Simulation summary

[PET-OMat-S (machine-learned potential)] La2ScTiO6 (#6): wavenumber of the lowest-lying optical phonon at the Brillouin zone centre (negative if imaginary) = 80.61 1/cm
[LAK] face-centered cubic gold: mean density of states in a window of roughly ±0.2 eV centred on EF = 0.277 states/eV per atom, mean Fermi velocity ⟨vF⟩ = 14.40 10⁵ m/s, arithmetic mean of the Voigt and Reuss shear moduli = 11.72 GPa, E_VRH = 33.83 GPa, C11 = 109.9 GPa, C12 = 95.08 GPa [experiment: shear modulus 27 GPa (fcc), Young's modulus 80 GPa (fcc, 298 K), C11 192.44 GPa (single crystal, 296.5 K), C12 169.7 GPa (single crystal, 0 K)]
[PBEsol] TiAl (titanium monoaluminide) (#187), -1.6% biaxial strain parallel to (11-20): cell volume per atom = 16.3 Å³/atom
[PBEsol] ordered AlAs0.5Sb0.5 (#123), at a pressure of 1 GPa: wavenumber of the lowest-lying optical phonon at the Brillouin zone centre (negative if imaginary) = -51.34 1/cm
[PBE] Hf3ZrO8 (P-4m2), -2% biaxial strain in the (100) plane: electron effective mass = 0.97 m_e
[PBEsol] hexagonal close-packed nickel (remark: without LO-TO splitting): ω_max(Γ) = 305 1/cm
[r2SCAN+D3(BJ)] matlockite-type bismuth(III) oxybromide, uniaxial strain ∥ [100]: -0.75%: cell volume per atom = 20.9 Å³/atom [experiment: unstrained BiOBr (P4/nmm): volume 20.64 Å³/atom (diffraction)]
[SevenNet-0 (machine-learned potential)] ordered Cd0.875Hg0.125Se (#8): cell volume per atom = 30.1 Å³/atom
[r2SCAN] CsV3NbO9 (#31): net spin moment = 0.21 μ_B/atom
[r2SCAN+D3(BJ)] CsPbIF2 (#123): cell volume per atom = 31.9 Å³/atom
[HSE06@PBE] ordered CdSe0.5Te0.5 (#156), -1.5% biaxial strain parallel to (11-20): calculated minimum vertical band gap = 0.975 eV
[SCAN] SnZrS4, 2D form: electron affinity (EA) = 6.29 eV